Task: estimate the DFT (r2SCAN) result for Cs4SnGeI11Cl (space group Cm, No. 8).
Answer: mass density 4.476 g cm⁻³, avg. NN distance rNN 3.050 Å, a 14.34 Å, cell parameter along the b axis 8.295 Å, lattice parameter c 14.24 Å and conventional unit-cell parameter β 109.3 degrees

Q: What does DFT (PBE) give for the (100) Pb4S2SeTe surface (space group C2/m, No. 12) (film 7.0 angstroms in thickness) (remark: doubtful: it includes the strain energy of another functional's geometry)?
A: The surface energy is 0.51 J/m².

Task: estimate the DFT (PBEsol) result for the P_N defect in MoN (space group P63/mmc, No. 194) (1 in every 16 substituted).
Answer: substitutional energy 2.03 eV

Q: What does DFT (LDA) give for the (100) ordered In0.5Ga0.5P surface (space group Pmn21, No. 31) (film 8.1 angstroms in thickness)?
A: The calculated direct gap Eg,dir is 1.653 eV.
Experiment gives bulk In0.5Ga0.5P (alloy, F-43m) a band gap of 1.9 eV (295 K).

Task: estimate the LAK result for CuGaS2 (space group Pmn21).
Answer: DOS within ~0.4 eV of EF 0.022 states/eV per atom

Q: What does DFT (r2SCAN) give for the (010) Ti2N2O surface (space group Cc, No. 9) (film 10.2 angstroms in thickness)?
A: The calculated direct gap Eg,dir is 1.994 eV.

Task: estimate the SevenNet-l3i5 (machine-learned potential) result for the (100) surface of HfTiN (space group Pmn21) (4.7 Å film).
Answer: surface energy 1.65 J/m²

Task: estimate the DFT (LDA) result for InGaSeTe (space group R3m) (remark: doubtful).
Answer: single-crystal elastic constant C44 11.93 GPa and Poisson's ratio (Hill) 0.250

Q: What does DFT (PBE) give for the (11-20) surface of In2Al3AsSb4 (space group R3m) (8.9 Å film)?
A: The IP is 4.83 eV.

Q: What does DFT (PBE) give for the Ge_i^{0} defect in tetragonal GeAs (32 atoms per supercell)?
A: The DOS within ~0.4 eV of EF is 0.303 states/eV per atom.

Q: What does DFT (LDA) give for the (11-20) AgIn surface (space group P-6m2, No. 187) (film 9.5 angstroms in thickness) (remark: doubtful)?
A: The DOS within ~0.2 eV of EF is 0.323 states/eV per atom.

Task: estimate the PBE+D3(BJ) result for the (001) S surface (space group Cmmm, No. 65) (film 12.9 angstroms in thickness).
Answer: surface energy 0.37 J/m²

Task: estimate the DFT (LDA) result for the V_Zr^{0} defect in ZrMoS4 (space group Pmma, No. 51) (24 atoms per supercell).
Answer: DOS within ~0.4 eV of EF 0.595 states/eV per atom

Q: What does DFT (PBE) give for ordered Hf0.5Zr0.5O2 (space group P21, No. 4) (remark: doubtful: it includes the strain energy of another functional's geometry)?
A: The formation energy per atom is -3.45 eV atom⁻¹.

Task: estimate the CHGNet 0.3.0 (machine-learned potential) result for the (110) surface of BeZnO2 (space group I-42d) (6.0 Å film).
Answer: surface energy 0.81 J/m²

Q: What does PBE+D3(BJ) give for the (10-10) surface of wurtzite AlN (space group P63mc) (21.4 Å film)?
A: The calculated electronic band gap is 2.84 eV.
In the lab, bulk AlN (2H, P63mc) shows a band gap of 6.2 eV (direct).

Q: What does DFT (PBEsol) give for the B_Si defect (site 2 of 2) in ordered Ge0.25Si0.75O2 (space group Cmmm, No. 65) (1 in every 6 substituted)?
A: The substitutional energy is 5.77 eV.

Task: estimate the DFT (PBEsol) result for a 2D sheet of HfSe2.
Answer: a 3.712 Å, avg. NN distance rNN 2.658 Å, geometric thickness (center to center of the outermost atoms) 3.146 Å and mean bond length at the Se site for 3-fold coordination 2.658 Å

Q: What does WC give for the (001) surface of HfZr2N3 (space group I4/mmm) (13.7 Å film)?
A: The calculated electronic band gap is 0.00 eV.

Q: What does PET-MAD-S 1.6 (machine-learned potential) give for the Mg_Ti defect in A15 Ti3Pt (1 in every 24 substituted)?
A: The substitutional energy is 0.91 eV.

Q: What does SevenNet-0 (machine-learned potential) give for a neutral Zn vacancy (site 5 of 5) in Zn5SSe4 (space group Cm) (30-atom cell, from the pure elements)?
A: The E_f is 2.55 eV.

Task: estimate the DFT (r2SCAN) result for the (110) TaP surface (space group I41md, No. 109) (film 8.3 angstroms in thickness).
Answer: CBM depth below vacuum 3.98 eV

Task: estimate the DFT (PBE) result for the (001) surface of rutile CrO2 (space group P42/mnm) (7.2 Å film) (remark: doubtful: it includes the strain energy of another functional's geometry).
Answer: surface energy 1.45 J/m²

Q: What does DFT (PBEsol) give for the (100) RuNi7Si4 surface (space group C2/m, No. 12) (film 5.1 angstroms in thickness)?
A: The avg. NN distance rNN is 2.272 Å, the distance between the top and bottom atomic planes of the slab is 4.519 Å and the shortest interatomic distance d_min is 2.213 Å.